Computed values

We ran DFT-LDA on 21R-ZnS [R3m] (started as R3m (form 1)) and found that its cell volume per atom is 19 Å3/atom. Measurements on ZnS (16-layer polytype, P63mc) find a volume of 19.78 Å³/atom (diffraction).
We ran DFT (PBE) on HfTaNb₂N₄ [Pmm2, #25] (-1.5% (001) biaxial strain, out-of-plane dimension fixed) and found that its near-Fermi-level density of states (DOS, window half-width ≈ 0.2 eV) is 0.317 states/eV per atom.
When an ultrathin sheet of CuSe (copper(II) selenide) is calculated with r2SCAN meta-GGA, the near-Fermi-level density of states (DOS, window half-width ≈ 0.2 eV) is 0.651 states/eV per atom.
We ran DFT (PBEsol) on alpha-iron and found that its near-Fermi-level density of states (DOS, window half-width ≈ 0.2 eV) is 0.967 states/eV per atom, its average electron speed at the Fermi level is 3.987 10⁵ m/s, its spin polarization ratio near the Fermi energy is 47.15 % and its largest single-site spin moment (m_max) is 2.205 Bohr magnetons. Measurements on it find an ordered moment of 2.18 μB (for Fe, net of 3d and 4s parts, neutron diffraction).
We ran DFT (PBEsol) on Ba₂Mn₃As₂O₂ [I4̄m2, #119] (-2% uniaxial strain parallel to [110]) and found that its magnetic moment is 0.4 μB/atom.
When CdMgSSe [P3m1, #156] is calculated with GW (G0W0@PBE), the computed VBM–CBM gap is 2.5 eV.
We ran TPSS on Nb2TiRuO8 [P2/m] and found that its near-Fermi-level density of states (DOS, window half-width ≈ 0.4 eV) is 0.334 states/eV per atom, its spin polarization ratio near the Fermi energy is -21.52 % and its largest single-site spin moment (m_max) is 0.486 Bohr magnetons.
When TiVO4 [Cmmm] (+2.4% biaxial strain in the (100) plane) is calculated with DFT (PBEsol), the cell volume per atom is 10 Å3/atom.
We ran MACE-MPA-0 (machine-learned potential) on SrPbZr₂O₆ [I4̄2m, #121] and found that its lowest zone-center optical phonon frequency (negative if imaginary) is -91.67 cm-1.
When ZnSnO₂ [P4mm, #99] is calculated with r2SCAN meta-GGA, the electron effective mass is 0.53 mₑ.
When SrZrS₂F₂ [P4mm, #99] is calculated with SevenNet-0 (machine-learned potential), the cell volume per atom is 17 Å3/atom.
When baddeleyite-type titanium dioxide is calculated with r2SCAN meta-GGA (remark: doubtful: it includes the strain energy of another functional's geometry), the energy relative to the P42/nmc phase is -84.68 meV per atom.
We ran r2SCAN meta-GGA on GeTe [P63/mmc] (remark: doubtful: it includes the strain energy of another functional's geometry) and found that its enthalpy of formation is 0.1 eV/atom. In experiments on GeTe (R3m), the formation enthalpy is -7.8 kcal/mol (298 K).
When TiPtS₂Se₂ [C2/m, #12] is calculated with vdW-DF-C09, the enthalpy of formation is -0.9 eV/atom.
When Cr₂Nb₂C₃Si [P3m1, #156] (under biaxial strain of -1% in the (0001) plane) is calculated with PET-OMat-S (machine-learned potential), the strain-induced change in total energy is 2.204 meV per atom and the mean in-plane stress (negative in compression) is -3.159 GPa.
We ran MS2 on L10 CoPt and found that its near-Fermi-level density of states (DOS, window half-width ≈ 0.2 eV) is 0.717 states/eV per atom, its average electron speed at the Fermi level is 5.015 10⁵ m/s, its spin polarization ratio near the Fermi energy is -43.39 % and its largest single-site spin moment (m_max) is 1.991 Bohr magnetons. Experimentally, it has an ordered moment of 1.7 μB (for Co, on a powder).
We ran DFT (PBE) on Ba₃ZrHf₂O₉ [P4/mmm, #123] and found that its electron effective mass is 0.50 mₑ.
We ran rigid-ion Morse (force field) on Ba₂SrTi₃O₉ [Pm, #6] (under biaxial strain of +2.4% in the (001) plane) (remark: doubtful) and found that its strain-induced change in total energy is 9.271 meV per atom and its mean in-plane stress (negative in compression) is 4.787 GPa.
When 1T-ferrous chloride is calculated with r2SCAN+rVV10, the magnetic moment is 1.3 μB/atom. As measured, FeCl2 (R-3m) has a saturation moment per atom of 1.467 μB (single crystal, in a saturating field, 4.2 K, saturation magnetisation above the metamagnetic transition).
We ran DFT (PBE) on MoReS₂Te₂ [Imm2, #44] (+2% (001) biaxial strain, out-of-plane dimension fixed) (remark: doubtful) and found that its near-Fermi-level density of states (DOS, window half-width ≈ 0.4 eV) is 0.405 states/eV per atom.
We ran r2SCAN meta-GGA on SnSiGe2 [Cm] and found that its computed VBM–CBM gap is 0.4 eV.
When HfTa₂NbC₄ [Cm, #8] is calculated with DFT-LDA, the near-Fermi-level density of states (DOS, window half-width ≈ 0.2 eV) is 0.308 states/eV per atom.
We ran DFT (PBEsol) on In₅Al₂P₅Sb₂ [R3m, #160] and found that its enthalpy of formation is -0.2 eV/atom.
We ran DFT (PBEsol) on Ti₆NiZn [Pm3̄, #200] and found that its cell volume per atom is 15 Å3/atom.
When Ga₄P₃As [P4̄m2, #115] (under biaxial strain of -1.6% in the (001) plane) is calculated with DFT-LDA, the cell volume per atom is 20 Å3/atom.
We ran DFT (PBEsol) on RbGaH₄ [I4̄m2, #119] and found that its computed VBM–CBM gap is 3.7 eV.
When Ta2Nb2V3N7 [C2/m] (+2.4% biaxial strain in the (001) plane) is calculated with PET-OMAD-S (machine-learned potential), the strain-induced change in total energy is 11.26 meV per atom and the mean in-plane stress (negative in compression) is 7.720 GPa.
We ran EAM (force field) on FePtPdNi [Pmmm, #47] (+2.4% (010) biaxial strain, out-of-plane dimension fixed) and found that its strain-induced change in total energy is 17.90 meV per atom and its mean in-plane stress (negative in compression) is 8.791 GPa.
When TiSn₃S₄Se₄ [P3m1, #156] (under biaxial strain of -0.75% in the (0001) plane) is calculated with PBE+D3(BJ), the cell volume per atom is 23 Å3/atom.
We ran PBE+D3(BJ) on InS (indium monosulfide) [R3m, #160] and found that its compression modulus is 30 GPa.
When cubic cesium tin bromide [Pm3̄m, #221] is calculated with r2SCAN meta-GGA, the a-axis lattice constant is 5.824 Å, the calculated density is 4.130 g/cm3 and the average nearest-neighbor distance is 3.153 Å. Experimentally, it has a = 5.796 Å (cubic perovskite, synchrotron powder XRD).
When TiSi₂N₄ [R3m, #160] is calculated with DFT-LDA, the computed direct band gap is 1.541 eV.